Task: estimate the r2SCAN meta-GGA result for N3Si2Ti4 in No. 194.
Answer: E_f -1.4 eV/atom

Q: What does r2SCAN meta-GGA give for MgHf5N6 in C2/m?
A: The mean atomic volume is 11 Å³/atom.

Q: What does r2SCAN-L give for CrSi2-type Ge2Nb?
A: The mean atomic volume is 16 Å³/atom.

Task: estimate the r2SCAN meta-GGA result for hydrogen in an interstitial position in C8Lu6Nb3 in No. 1.
Answer: H–host binding energy for a single guest atom 1.15 eV, relaxation volume of one H interstitial -0.7 Å3 and ΔM_tot of the cell on adding one H atom -0.89 μB

Task: estimate the r2SCAN meta-GGA result for the (01-18) surface of HfTi2Mo3C6 in R3m.
Answer: specific surface energy 2.7 J/m^2

Task: estimate the r2SCAN meta-GGA result for AgLaPb2 in No. 123.
Answer: crystallographic density Dx 9.95 g/cm^3, energy relative to the most stable decomposition products 75 meV atom⁻¹, cohesive energy of the solid 3.54 eV/atom and density of states at the Fermi level 0.38 per eV per atom

Task: estimate the HSE06 hybrid DFT result for AlB4LiO12Sn2 in No. 148.
Answer: theoretical band gap 4.9 eV

In experiments on O5SiY2 (C2/c), the volume is 13.83 Å³/atom (diffraction).
Q: What does r2SCAN meta-GGA give for X2 phase O5SiY2?
A: The mean atomic volume is 13 Å³/atom.

Q: What does r2SCAN meta-GGA give for the (100) surface of K2CeHgF8 in P4/n?
A: The specific surface energy is 0.3 J/m^2.

Q: What does r2SCAN+rVV10 give for BaCN2 in C2/m?
A: The mean atomic volume is 20 Å³/atom.

Q: What does DFT (PBEsol) give for CsCl-type BeRh (compare: elements)?
A: The volume calculated with the PBEsol functional is 10.43 Å³/atom and the E_f (PBEsol) is -0.613 eV/atom.

Q: What does learned potential, on a structure that it relaxed and DFT didn't give for the (110) Co2FeGa surface in No. 225 (slab: large)?
A: The MLIP adsorption energy of C (MLIP-relaxed structure, no DFT relaxation) is 1.71 eV, the MLIP adsorption energy of O (MLIP-relaxed structure, no DFT relaxation) is -0.34 eV and the carbon adsorption energy minus oxygen adsorption energy from a machine-learning force field (MLFF), on an MLFF-optimised structure not optimised by DFT is 2.05 eV.

Q: What does r2SCAN+rVV10 give for the (100) ordered Cd0.25Zn0.75O surface in No. 31?
A: The specific surface energy is 1.3 J/m^2.

Task: estimate the r2SCAN+rVV10 result for Cs4F19K3Mg6 in No. 139.
Answer: G-modulus 36 GPa and elastic modulus (E) 91 GPa

Task: estimate the HSE06 hybrid DFT result for Bi2O12PbSi3Sr2 in No. 2.
Answer: theoretical smallest direct gap 4.07 eV

Q: What does r2SCAN+rVV10 give for the (001) BiF3In2O3 surface in No. 14?
A: The specific surface energy is 0.8 J/m^2.

Q: What does r2SCAN meta-GGA give for the (131) BiCdPdPt surface in No. 63?
A: The specific surface energy is 0.8 J/m^2.

Task: estimate the derived from HSE06, and from the study of doping limits (r2SCAN+rVV10, against HSE06's band edges) result for Cd3Se2Te in No. 43.
Answer: Fermi energy range ΔEF between the two doping limits 2.21 eV

Task: estimate the r2SCAN meta-GGA result for CuOY3 in No. 63.
Answer: theoretical band gap 0.0 eV

Task: estimate the r2SCAN meta-GGA result for the (3-1-21) In2N4W surface in No. 148.
Answer: specific surface energy 1.4 J/m^2

Q: What does band alignment in G0W0 (on r2SCAN's bands) give for the (010) ClGaHgS2 surface in No. 36?
A: The IP (G0W0, most stable surface) is 8.03 eV and the electron affinity from one-shot GW is 5.51 eV.

Q: What does r2SCAN meta-GGA give for the (114) surface of PdSn2 in I41/acd?
A: The specific surface energy is 0.7 J/m^2.

Task: estimate the r2SCAN+rVV10 result for LiLu2AgO4 in P2/m.
Answer: net spin moment 0.0 Bohr magnetons per atom

Q: What does r2SCAN meta-GGA give for Mg15O48RuTi16 in No. 1?
A: The bulk elastic modulus is 180 GPa.

Task: estimate the HSE06 hybrid DFT result for O16Pt3Zn10 in No. 47.
Answer: E_f -1.1 eV/atom

Task: estimate the r2SCAN meta-GGA result for the (001) CoSnTaW surface in No. 139.
Answer: work function 4.6 eV

Q: What does r2SCAN+U give for AlFeO3 in No. 148?
A: The bulk elastic modulus is 233 GPa.

Task: estimate the r2SCAN meta-GGA result for CoNPt in No. 123.
Answer: largest atom-resolved magnetic moment 1.43 μB, μ0M 0.00 T, spin polarization ratio at the Fermi energy (absolute value) 0.00 % and ferromagnetic stabilization energy relative to the lowest competing magnetic order -32.4 meV per magnetic atom

Q: What does r2SCAN meta-GGA give for Ag2AsNb3S6 in No. 38?
A: The crystallographic density Dx is 5.47 g/cm^3, the energy relative to the most stable decomposition products is 62 meV atom⁻¹, the cohesive energy of the solid is 4.68 eV/atom and the density of states at the Fermi level is 0.58 per eV per atom.

Task: estimate the r2SCAN meta-GGA result for Hf3CoSi3 in Cmcm.
Answer: G-modulus 121 GPa and elastic modulus (E) 296 GPa

Task: estimate the r2SCAN+D4 result for GeScSe3 in No. 36.
Answer: E_f -1.0 eV/atom

Q: What does HSE06 hybrid DFT give for Ge30KMoSe24Te8 in No. 8?
A: The theoretical band gap is 0.4 eV.